Calculated properties

GGA-PBEsol run on ordered Sn₀.₂₅Ge₀.₂₅Si₀.₅O₂ in Pmmm, no. 47, +2.4% strain applied along the [010] axis finished: a-axis length = 2.847 angstrom, lattice parameter b = 6.414 angstrom, unit-cell edge length c = 6.297 angstrom, density ρ = 5.423 g/cm3, mean nearest-neighbour distance = 1.851 angstrom, shortest bond length from O to its first coordination sphere = 1.810 angstrom
GGA-PBE run on Fe2Zn4GeSi in P-3m1 finished: a-axis length = 4.050 angstrom, unit-cell edge length c = 16.55 angstrom
GGA-PBEsol run on zinc metasilicate (ZnSiO₃) in Imm2, no. 44, -1.2% isotropic strain within the (100) plane finished: a-axis length = 2.769 angstrom, lattice parameter b = 10.73 angstrom, unit-cell edge length c = 5.798 angstrom, density ρ = 5.455 g/cm3, mean nearest-neighbour distance = 1.817 angstrom, shortest bond length from O to its first coordination sphere = 1.752 angstrom; vs experiment: unstrained ZnSiO3 (ilmenite, R-3): density = 5.253 g/cm³ (X-ray density, powder X-ray diffraction)
GGA-PBEsol run on Ta2N in I41/amd finished: a-axis length = 4.376 angstrom, unit-cell edge length c = 8.135 angstrom, density ρ = 16.03 g/cm3, mean nearest-neighbour distance = 2.146 angstrom; vs experiment: Ta2N (hexagonal, P63/mmc): density = 15600 kg/m³
GGA-PBEsol run on Sr₄RuIrO₈ in C2/m, no. 12, -3% isotropic strain within the (010) plane finished: a-axis length = 12.81 angstrom, lattice parameter b = 3.977 angstrom, unit-cell edge length c = 7.515 angstrom, density ρ = 7.001 g/cm3, mean nearest-neighbour distance = 2.058 angstrom, shortest bond length from Ru to its first coordination sphere = 1.866 angstrom
DFT-LDA run on Nb₂MoN₃ in P6̄m2, no. 187, at a pressure of 4 GPa finished: a-axis length = 2.888 angstrom, unit-cell edge length c = 8.431 angstrom, density ρ = 8.831 g/cm3, mean nearest-neighbour distance = 2.174 angstrom, mean distance between the molybdenum site and the 6 closest atoms = 2.158 angstrom
GGA-PBEsol run on MnP-type NiSi in Pnma, -2.4% biaxial strain in the (001) plane finished: a-axis length = 4.996 angstrom, lattice parameter b = 3.270 angstrom, unit-cell edge length c = 5.662 angstrom, density ρ = 6.232 g/cm3, mean nearest-neighbour distance = 2.248 angstrom, shortest bond length from Ni to its first coordination sphere = 2.248 angstrom; vs experiment: NiSi (Pnma): a = 5.182, b = 3.334, c = 5.619 Å (powder X-ray diffraction, on the paper's own axes); unstrained NiSi (B31 (MnP type), Pnma): density = 5.86 g/cm³
GGA-PBEsol run on ZrTiGe2 in Pmmn finished: a-axis length = 3.784 angstrom, lattice parameter b = 7.461 angstrom, unit-cell edge length c = 4.870 angstrom, density ρ = 6.867 g/cm3, mean nearest-neighbour distance = 2.644 angstrom